ZrSiO4, (001) film, about 13 Å thick, with Se for the outermost O; HSE06@PBE; theoretical band gap: 1.4 eV
WSeS (C2/m); HSE06@PBE; theoretical band gap: 1.4 eV; vs experiment: WSeS (P3m1): optical gap = 1.84 eV (film, 1 layer, photoluminescence band centre)